Calculated properties

When Cs2W3O9(TeO3) (P63) is calculated with DFT (r2SCAN), the cohesive energy per atom is 5.60 eV/atom. We ran r2SCAN+D3 on CeNi2Al3 (P6/mmm) and found that its enthalpy of formation is -0.60 eV/atom. We ran rVV10 on alpha-VIr and found that its V/N is 14.1 Å³ per atom. In experiments on it, the volume is 13.67 Å³/atom (diffraction). We ran B3LYP on MgCu2 (Fd-3m) and found that its V/N is 15.1 Å³ per atom. Experimentally, it has a volume of 14.42 Å³/atom (diffraction). We ran r2SCAN+D4 on Fe2Mo3O8 (P63mc) and found that its Fe spin moment is 3.52 Bohr magnetons and its Mo spin moment is 0.09 Bohr magnetons. When Fe2Mo3O8 (P63mc) is measured, the ordered moment is 4.6 μB (for Fe, 4.2 K, neutron powder diffraction). We ran r2SCANh on BaAg2SnS4 (I222) and found that its calculated bandgap energy is 1.42 eV. As measured, it has a band gap of 1.88 eV (orthorhombic, single crystal). We ran PBE+D3 on Ti2GeC MAX phase (P63/mmc) and found that its compressional wave velocity v_p is 7.53 km s⁻¹, its S-wave velocity V_S is 4.52 km s⁻¹ and its θ_Debye is 634 K. When it is measured, the Debye temperature is 728 K (211 MAX phase, from elastic constants). We ran DFT-LDA on scheelite-type LiGdF4 and found that its V/N is 11.7 Å³ per atom. We ran HSEsol on zincospiroffite (Zn2Te3O8) and found that its V/N is 14.4 Å³ per atom. When it is measured, the volume is 14.82 Å³/atom (diffraction). We ran revPBE on Sr2Bi2O5 (Pnma) and found that its V/N is 20.9 Å³ per atom. We ran DFT (PBEsol) on YNiSi3 (Cmmm) and found that its a-axis length is 3.899 Å, its lattice parameter b is 20.873 Å and its length of lattice vector c is 3.917 Å. As measured, it has a = 3.93, b = 21.021, c = 3.96 Å (single crystal, single-crystal X-ray diffraction, on the paper's own axes). When neighborite (NaMgF3) is calculated with DFT (r2SCAN), the a-axis length is 5.470 Å, the lattice parameter b is 7.600 Å and the length of lattice vector c is 5.306 Å. As measured, NaMgF3 (Pnma) has a = 5.503 Å (291 K, X-ray powder diffraction, on the paper's own axes). We ran vdW-DF3-opt2 on beta-FeSi2 and found that its compressional wave velocity v_p is 8.43 km s⁻¹, its S-wave velocity V_S is 5.08 km s⁻¹ and its θ_Debye is 723 K. Experimentally, it has a Debye temperature of 630 K (0 K, calorimetric, heat capacity). When rocksalt PbSe is calculated with SCAN, the polycrystalline shear modulus G is 29.8 GPa, the tensile modulus (isotropic) is 75.2 GPa, the Poisson coefficient ν in the isotropic approximation is 0.263, the single-crystal elastic constant C11 is 131 GPa, the single-crystal elastic constant C12 is 13.5 GPa and the single-crystal elastic constant C13 is 13.5 GPa. In the lab, it shows a shear modulus of 25.4 GPa, a Young's modulus of 64.8 GPa, a Poisson's ratio of 0.291 (isotropic average of measured elastic constants), a C11 of 117.8 GPa (cubic, single crystal, 298 K) and a C12 of 19.3 GPa (300 K). When paraelectric SbSI is calculated with DFT (r2SCAN), the a-axis length is 8.894 Å, the lattice parameter b is 4.110 Å and the length of lattice vector c is 10.460 Å. Experiment gives it a = 8.49, b = 4.16, c = 10.1 Å (diffraction, on the paper's own axes). We ran MS2 on rocksalt CsH and found that its calculated bandgap energy is 2.82 eV. In the lab, CsH (Fm-3m) shows a band gap of 4.4 eV (at zero pressure). When kagome Fe3Sn2 (R-3m) is calculated with BEEF-vdW, the V/N is 16.6 Å³ per atom. We ran mBJ on ZrGeTe4 (Cmc21) (r2SCAN+rVV10 optimized structure) and found that its calculated E_g (direct) is 0.62 eV. When zincblende AlAs is calculated with revPBE, the a-axis length is 5.760 Å. Measurements on it find a = 5.66 Å (zincblende, 291 K). When orthorhombic KCN (Pmmn) is calculated with PBE+D3, the calculated E_g (direct) is 5.40 eV. We ran G0W0@r2SCAN on 2H-GaS (r2SCAN+rVV10 optimized structure) and found that its calculated E_g (direct) is 3.13 eV. Experimentally, it has a smallest direct gap of 2.8 eV (298 K, approximate one-photon absorption edge). When Th2Se5 (Pbcn) is calculated with HSEsol, the V/N is 23.7 Å³ per atom. Experimentally, it has a volume of 24.07 Å³/atom (diffraction). When orthorhombic LaGaO3 (Pnma) is calculated with DFT (r2SCAN), the polycrystalline shear modulus G is 88.9 GPa, the Poisson coefficient ν in the isotropic approximation is 0.288, the single-crystal elastic constant C11 is 285 GPa, the single-crystal elastic constant C12 is 109 GPa, the single-crystal elastic constant C33 is 333 GPa and the single-crystal elastic constant C44 is 103 GPa. When rhombohedral Bi2Te3 (R-3m) is calculated with rev-vdW-DF2, the a-axis length is 4.423 Å and the length of lattice vector c is 31.160 Å. Measurements on it find a = 4.39, c = 30.502 Å (tetradymite-type). When beta-Ge3N4 (P63/m) is calculated with vdW-DF3-opt2, the enthalpy of formation is -0.15 eV/atom. In the lab, Ge3N4 (phase not stated) shows a formation enthalpy of -65.3 kJ/mol (298 K). We ran r2SCANh on monoclinic CuF2 (P21/c) and found that its a-axis length is 3.320 Å, its lattice parameter b is 4.522 Å, its length of lattice vector c is 5.304 Å and its lattice parameter β is 120.88 degrees. Measurements on CuF2 (P21/c) find a = 3.302, b = 4.56, c = 5.352 Å (295 K, powder X-ray diffraction, on the paper's own axes). We ran BLYP on PbHfO3 (Pbam) and found that its single-crystal elastic constant C33 is 220 GPa, its single-crystal elastic constant C44 is 69.7 GPa and its single-crystal elastic constant C66 is 68.4 GPa. We ran r2SCAN, corrected for spin-orbit coupling on monoclinic GaTe and found that its calculated bandgap energy is 1.45 eV. In the lab, it shows a band gap of 1.66 eV (layered, 300 K). We ran hybrid DFT (HSE06) on LiIn (Fd-3m) and found that its V/N is 19.8 Å³ per atom. As measured, it has a volume of 19.53 Å³/atom (diffraction). When trigonal Se is calculated with r2SCAN+D3, the high-frequency dielectric constant ε_∞ is 10.2. As measured, it has an electronic permittivity of 12.8 (trigonal, along c). When Bi2I4O13 (P212121) is calculated with DFT (PBE), the V/N is 16.9 Å³ per atom. Experiment gives it a volume of 15.62 Å³/atom (163 K, diffraction). We ran optB88-vdW on MnAl2O4 spinel (Fd-3m) and found that its single-crystal elastic constant C33 is 263 GPa, its single-crystal elastic constant C44 is 93.9 GPa and its single-crystal elastic constant C66 is 93.9 GPa. As measured, it has a C44 of 124.9 GPa (single crystal, Brillouin scattering).